DFT results

According to r2SCAN meta-GGA, orthorhombic platinum monogermanide has a unit cell dimension a of 5.769 angstrom, a cell parameter along the b axis of 3.710 angstrom, a lattice parameter c of 6.137 angstrom, a ρ_calc of 13.54 g/cm3, a nearest-neighbor distance averaged over all atoms of 2.481 angstrom and a mean bond length at the Pt site for 10-fold coordination of 2.751 angstrom. In experiments on it, a = 5.732, b = 3.701, c = 6.088 Å (diffraction, on the paper's own axes).
At the r2SCAN meta-GGA level, rhombohedral SrB2PtO6 (R-3) (at 2 gigapascals) shows a unit cell dimension a of 4.847 angstrom, a lattice parameter c of 16.73 angstrom, a ρ_calc of 5.859 g/cm3, a nearest-neighbor distance averaged over all atoms of 1.549 angstrom, a minimum first-shell coordination distance d_min of Sr of 2.490 angstrom and a distance from strontium to the furthest atom in its first coordination sphere of 2.490 angstrom.
According to r2SCAN+rVV10, CoTeI (Pmmn) (+2.4% uniaxial strain along [100]) has a unit cell dimension a of 3.862 angstrom, a cell parameter along the b axis of 5.038 angstrom, a lattice parameter c of 8.170 angstrom, a ρ_calc of 6.548 g/cm3, a nearest-neighbor distance averaged over all atoms of 2.569 angstrom and a minimum first-shell coordination distance d_min of I of 2.608 angstrom.
At the r2SCAN meta-GGA level, InGa4As2Sb3 (Imm2) shows a unit cell dimension a of 4.261 angstrom, a cell parameter along the b axis of 21.36 angstrom, a lattice parameter c of 6.036 angstrom, a ρ_calc of 5.494 g/cm3, a nearest-neighbor distance averaged over all atoms of 2.545 angstrom and a minimum first-shell coordination distance d_min of As of 2.458 angstrom.